Computed values

| formula | symmetry | functional | remark | formation energy [eV/atom] | expt. |
|---|---|---|---|---|---|
| brannerite-type MgV2O6 | C2/m | vdW-DF2 | it relaxed far from the starting structure | -2.81 | formation enthalpy -2200 kJ/mol (298 K, Kubaschewski's thermochemical tables) |
| L12 YPt3 | Pm-3m | revPBE+D3 | - | -1.00 | formation enthalpy -348 kJ/mol (give or take 0.021, by direct synthesis calorimetry) |
| 2H-molybdenum(IV) selenide | - | vdW-DF-cx | - | -0.69 | formation enthalpy -234.2 kJ/mol, or -0.8091 eV/atom (powder, 298.15 K, fluorine-combustion calorimetry) |
| TlCr5Se8 | C2/m | r2SCAN meta-GGA | - | -0.83 | - |
| AgAuTe4 | P2/c | optB86b-vdW | - | -0.05 | - |
| K2NiF4-type distrontium titanate | - | HSE06 hybrid DFT | - | -3.16 | formation enthalpy -2288 kJ/mol, or -3.387 eV/atom (298 K, Kubaschewski's thermochemical tables) |
| alpha-tricadmium diarsenide | I41/acd | r2SCAN+rVV10 | - | -0.15 | formation enthalpy -9.1 kcal/mol, or -0.0789 eV/atom (tetragonal, 298 K) |
| rhombohedral antimony tritelluride | - | vdW-DF3-opt2 | - | -0.12 | formation enthalpy -56.5 kJ/mol (rhombohedral, 298 K) |